According to GGA-PBE, GaInO3 (space group Cm) has a V/N of 13 Å3/atom. In experiments on GaInO3 (P63/mmc), the volume is 11.42 Å³/atom (diffraction).

According to MACE-MPA-0 (machine-learned potential), Ta2O5(010) (space group Cmmm) (thickness t = 6.5 Å) has a surface energy per unit area of 0.7 J m⁻².

At the PBE+rVV10L level, CrB-type CaSi(001) (space group Cmcm) (thickness t = 7.7 Å) shows a work function φ of 3.5 eV.

According to r²SCAN+rVV10, Cd substituting for In in InAlN2 (space group P3m1) (under +1.5% of biaxial strain in the (0001) plane (on the ordered crystal's own axes), 1 in 9) has a net spin magnetic moment per cell of 1 μB and a highest spin magnetic moment among all atomic sites of 0.159 μB.